compound & space group & case & method & remark & result & expt. \\
\hline
LiCuCl2 & P4/mmm & - & PBEsol & - & ΔHf -1.1 eV per atom & - \\
LiC & Immm & (001) biaxial strain, ε = +1.5% & MACE-MPA-0 (machine-learned potential) & - & volume per atom 12 Å³ per atom & unstrained LiC (Immm): volume 11.99 Å³/atom (diffraction) \\
ZrSi2O6 & C222 & -3% uniaxial strain along [010], other dimensions held & PBEsol & - & strain energy 6.434 meV per atom; uniaxial stress (tension positive) -3.632 GPa & - \\
K4ZrCO6 & Imm2 & - & CHGNet 0.3.0 (machine-learned potential) & - & Voigt–Reuss–Hill shear modulus 11.31 GPa; Young's modulus E in the Hill approximation 30.46 GPa; Poisson's ratio (Voigt–Reuss–Hill average) 0.347; longitudinal sound speed in the polycrystalline material 4.269 km/s; transverse sound velocity vt of the polycrystalline aggregate 2.065 km/s; ΘD (elastic) 261.0 K & - \\
zinc-blende aluminum monophosphide & - & uniaxial strain ε = -1.5% along [110] & r2SCAN+D3(BJ) & without LO-TO splitting & maximum zone-center phonon frequency (no LO-TO splitting) 450 cm^-1 & unstrained AlP (F-43m): zone-centre TO phonon 54.6 meV (300 K) \\
RbO3Br & R3m & - & HSE06@PBE & - & calculated lowest direct bandgap 5.671 eV & - \\
TaNbO5 & Immm & under an applied pressure of 1.5 GPa & HSE06 & - & calculated E_gap 3.2 eV & - \\
ordered Ga0.25Al0.75N & Cm & (001) biaxial strain, ε = -2.25% & MACE-MPA-0+D3(BJ) (machine-learned potential) & - & strain energy 12.01 meV per atom; direction-averaged in-plane stress σip (positive for tension) -8.237 GPa & - \\
germanium(II) selenide (GeSe) & - & atomically thin sheet, +0.8% uniaxial strain along the shortest lattice vector & LDA & - & effective mass of electrons 0.21 mₑ & - \\
HfSeTe & P3m1 & - & PBE+D3(BJ) & - & volume per atom 26 Å³ per atom & - \\
Fe2CoNi & P-6m2 & - & PBEsol & - & total magnetic moment per atom 1.6 μ_B/atom & - \\
Ga2Al2AsN3 & Fmm2 & - & PBEsol & - & volume per atom 13 Å³ per atom & - \\
AuCrO2 & C2/m & - & PBEsol & - & effective mass of electrons 0.85 mₑ & - \\
fluorite CdF2 & Fm-3m & -2% biaxial strain in the (111) plane & PBE & - & static relative permittivity 9 & unstrained CdF2 (fluorite, Fm-3m): static permittivity 8.33 (298 K) \\
ordered PbS0.5Se0.5 & Fd-3m & - & MACE-MPA-0 (machine-learned potential) & - & Voigt–Reuss–Hill shear modulus 22.65 GPa; Young's modulus E in the Hill approximation 58.44 GPa; highest zone-center phonon frequency of the computed cell 180.5 cm^-1; energy per atom referenced to the R-3m atomic arrangement -0.050 meV per atom & - \\
ordered In0.5Sc0.5N & P3m1 & - & PET-MAD-S 1.6 (machine-learned potential) & without LO-TO splitting & maximum zone-center phonon frequency (no LO-TO splitting) 555 cm^-1 & - \\